When YScO3 [Imma] (at 5 GPa) is calculated with PBEsol, the average volume per atom is 12.0 A^3/atom. When Y2TeSeH2 [P-6m2] is calculated with PET-OMat-S (machine-learned potential), the enthalpy of formation is -1.31 eV atom⁻¹. When rock-salt InP [Fm-3m] is calculated with r2SCAN+SOC, the density of states within about 0.2 eV of the Fermi energy is 0.506 states/eV per atom and the Fermi velocity averaged over the Fermi surface is 6.937 10⁵ m/s. We ran r2SCAN on AuCu3 [I4/mmm] and found that its average volume per atom is 13.0 A^3/atom. Experimentally, AuCu3 (Pm-3m) has a volume of 13.08 Å³/atom (diffraction). When PdCuNiSn2 [P3m1] is calculated with WC, the density of states within about 0.2 eV of the Fermi energy is 0.351 states/eV per atom. We ran BEEF-vdW on CuAu-ordered CuInS2 and found that its B0 is 60 GPa. Experiment gives CuInS2 (I-42d) a bulk modulus of 75 GPa. We ran PBEsol on MgLiCuSnS4 [I-4] (+2% biaxial strain in the (001) plane) and found that its average volume per atom is 21.2 A^3/atom. When SnPtS2Te2 [P3m1] is calculated with HSE06+D3(BJ), the single-crystal elastic constant C33 is 35.32 GPa, the single-crystal elastic constant C44 is 20.64 GPa and the Poisson's ratio νH in the Hill approximation is 0.335. We ran MS0 on ordered BaSe0.5Te0.5 [R-3m] and found that its average volume per atom is 40.4 A^3/atom. We ran r2SCAN on tetragonal TlInTe2 [I4/mcm] (at 6 GPa) and found that its average volume per atom is 28.8 A^3/atom. In the lab, TlInTe2 (I4/mcm) at ambient pressure shows a volume of 32.38 Å³/atom (diffraction). When B7N6Sb [R3m] is calculated with PBEsol, the enthalpy of formation is -0.73 eV atom⁻¹. When Ga2AlP2As [P3m1] (+2.4% biaxial strain in the (0001) plane) is calculated with r2SCAN+D3(BJ), the average volume per atom is 21.8 A^3/atom.